formula & symmetry & case & method & remark & calculated Eg^dir [eV] & experiment \\
\hline
orthorhombic Bi2S2BrI & Pmm2 & - & DFT (LDA) & doubtful: it relaxed to a cell whose proportions differ from the given one's by over 8% & 1.100 & - \\
InVO4 & Cmcm & +1.6% uniaxial strain along [100], other dimensions held & hybrid DFT (HSE06) & - & 4.662 & - \\
monoclinic TiSn2Se6 & C2/m & under biaxial strain of -3% in the (001) plane, other dimensions fixed & hybrid DFT (HSE06) & doubtful & 0.896 & - \\
monoclinic In2SeS & P2/m & - & evGW@r2SCAN & - & 2.676 & - \\
MgC2 & P42/mnm & - & DFT-PBEsol & - & 2.733 & - \\
tetragonal Ca2SrTi2O7 & I4/mmm & - & DFT-PBEsol & - & 2.205 & - \\
trigonal Li2BaCaSb2 & P-3m1 & - & optB88-vdW & - & 0.869 & - \\
SiSn & P63mc & -1.5% biaxial strain in the (0001) plane & DFT (r2SCAN) & - & 0.866 & - \\
tetragonal Ag2GaAlSe4 & I-42m & - & optPBE-vdW & - & 0.172 & - \\
brookite TiO2 & Pbca & - & M05-2X & - & 7.361 & band gap 3.1 eV (brookite) \\
LiZnP & F-43m & at 3 GPa & rSCAN & - & 2.385 & - \\
tetragonal Be2SnGeP4 & I-4 & - & hybrid DFT (HSE06) & - & 1.830 & - \\
trigonal InAl2P2As & P3m1 & same cell size and shape as GaAl2P2As & ωB97X & - & 7.547 & - \\
monoclinic SiO2 & C2 & under biaxial strain of -0.8% in the (010) plane & GW (G₀W₀@HSE06) & - & 9.262 & unstrained SiO2 (P42/mnm): optical gap 8.75 eV (single crystal, 290 K, optical absorption threshold) \\
Pt4S3Se5 & P3m1 & - & rMGGAC & - & 0.948 & - \\
trigonal CsRbTeF6 & P3 & - & OFR2 & - & 4.598 & - \\